Calculated properties

ScGa2AlO6 (Cm) (-1.5% biaxial strain in the (100) plane) was studied in MACE-MPA-0 (machine-learned potential), where its mean atomic volume equals 10.6 Å3/atom. Within MACE-MPA-0 (machine-learned potential), NaBiZrTiO₆ (Cm) is found to have a formation energy from the elements of -2.59 eV atom⁻¹. Within MACE-MPA-0 (machine-learned potential), Sc₅InN₆ (P-3m1) is found to have a C44 of 115.8 GPa, a Hill-averaged Poisson ratio of 0.210, a v_L (polycrystal) of 8.512 km/s, a transverse sound velocity v_t of the polycrystalline aggregate of 5.156 km/s and an elastic Debye temperature θ_D of 746.1 K. Co₃Ge₂S₂ (R-3m) (-1.2% uniaxial strain parallel to [0001]) was studied in PET-OMat-S (machine-learned potential), where its mean atomic volume equals 13.9 Å3/atom. Within rigid-ion Morse (force field), Ba₂SnTiO₆ (Pmm2) (at p = 3 GPa) (remark: doubtful) is found to have a mean atomic volume of 13.2 Å3/atom. Within DFT (PBEsol), cubic perovskite SrTiO₃ (-2.4% uniaxial strain parallel to [110]) (remark: doubtful) is found to have a m_h* (harmonic average over directions) of 1.127 m_0. La4Pd3O10 (I4/mmm) was studied in SevenNet-l3i5 (machine-learned potential), where its lowest zone-center optical phonon frequency (negative if imaginary) equals -216.4 1/cm. Within SevenNet-l3i5+D3(BJ) (machine-learned potential), 2H-SnS2 (P-3m1) (-1% uniaxial strain along [11-20]) is found to have an energy relative to the unstrained structure of 0.710 meV per atom and a uniaxial normal stress (compression negative) of -1.024 GPa. HfZrS₄ (Cmmm) was studied in PET-OMAD-S (machine-learned potential), where its mean atomic volume equals 22.3 Å3/atom. Mo₄Ag (Fmmm) (+3% uniaxial strain parallel to [010]) was studied in DFT (PBE), where its mean atomic volume equals 16.4 Å3/atom. Within HSE06@PBE, GaAlN₂ (P3m1) is found to have a calculated E_gap of 3.99 eV. PdNi₃Ge₂Si₂ (Pm) was studied in DFT (PBEsol), where its DOS within ~0.2 eV of E_F equals 0.283 states/eV per atom. YScSi₂O₇ (C2) (biaxially strained by -2% in the (001) plane) was studied in DFT (PBE), where its energy relative to the unstrained structure equals 7.225 meV per atom and its average of the two in-plane principal stresses (tension taken as positive) equals -4.525 GPa. Within DFT (PBE), VFeNiGe (F-43m) (remark: doubtful) is found to have a magnetic moment of 0.27 μB/atom. A sheet of VNbS4 (+2% biaxial strain in its plane) was studied in optB86b-vdW (remark: doubtful), where its WF equals 6.13 eV. Within HSE06@PBE, K₆ZnS₄ (P6₃mc) (in the unit cell of K₆ZnSe₄) is found to have a calculated E_gap of 2.72 eV. Hf₅Al₂C₃ (R-3m) was studied in DFT (PBE) (remark: doubtful: it includes the strain energy of another functional's geometry), where its formation energy from the elements equals -0.79 eV atom⁻¹. PtNiGeSi (Pm) was studied in DFT (PBEsol), where its mean atomic volume equals 14.0 Å3/atom. Within DFT (PBEsol), TaSi3C2Ge2 (P3m1) (at 6 GPa) is found to have a calculated E_gap of 0.00 eV. Within PBE+D3(BJ), CuAlO2 (P4/mmm) is found to have a mean atomic volume of 10.5 Å3/atom. When CuAlO2 (R-3m) is measured, the volume is 10.04 Å³/atom (diffraction). Within PBE+D3, Mg₂HgZnSe₄ (Cm) (remark: doubtful: it includes the strain energy of another functional's geometry) is found to have a formation energy from the elements of -0.85 eV atom⁻¹. TiNbO₄ (Cmmm) (biaxially strained by -1% in the (100) plane) was studied in DFT (PBEsol), where its distance from Ti to its farthest first-shell neighbor equals 1.966 Å and its out-of-plane strain ε_⊥ for the (100) orientation equals 0.359 %. wurtzite MgTe (biaxially strained by +2% in the (11-20) plane) was studied in DFT (PBEsol), where its static ε_r equals 8.1. As measured, unstrained MgTe (β, wurtzite, P63mc) has a static permittivity of 6.1. Ga2Al3P3As2 (R3m) (+0.75% biaxial strain in the (0001) plane) was studied in PBEsol+D3, where its m_h* (harmonic average over directions) equals 0.227 m_0. Within DFT (PBEsol), Ni₈Ge₃Si₅ (Pm) (biaxially strained by -0.75% in the (001) plane) is found to have an a of 5.183 Å, a cell parameter along the b axis of 3.332 Å, a unit-cell parameter c of 11.31 Å, a density ρ of 7.042 g/cc, a mean nearest-neighbour distance of 2.279 Å and a min. Si–1NN distance of 2.256 Å. TiNb₅N₆ (R32) was studied in r2SCAN meta-GGA, where its DOS within ~0.4 eV of E_F equals 0.287 states/eV per atom. Within DFT (PBEsol), Li2FeNiO4 (I-4m2) is found to have a formation energy from the elements of -1.50 eV atom⁻¹. Within RPBE, TaSSe (P-3m1) (P-3m1 order with 25% unlike pairs) (remark: doubtful: it includes the strain energy of another functional's geometry) is found to have an energy relative to the ordered P63mc structure of -1.498 meV per atom. Within DFT (PBEsol), PbFCl (P6₃/mmc) (+1% uniaxial strain parallel to [0001]) is found to have a calculated smallest direct gap of 3.299 eV. Experimentally, unstrained PbFCl (P4/nmm) has a band gap of 5.2 eV (single crystal, reflection spectroscopy). Within DFT (PBE), BeSnCTe (I2₁2₁2₁) (remark: doubtful) is found to have a DOS within ~0.2 eV of E_F of 0.143 states/eV per atom. B1 AgCl (under biaxial strain of -3% in the (111) plane, other dimensions fixed) was studied in DFT (PBEsol), where its calculated E_gap equals 0.70 eV. Experiment gives unstrained AgCl (Fm-3m) a band gap of 3.25 eV (indirect). Sr2PbZrO6 (Fm-3m) (at 5 GPa) was studied in HSE06@PBE, where its calculated smallest direct gap equals 4.854 eV.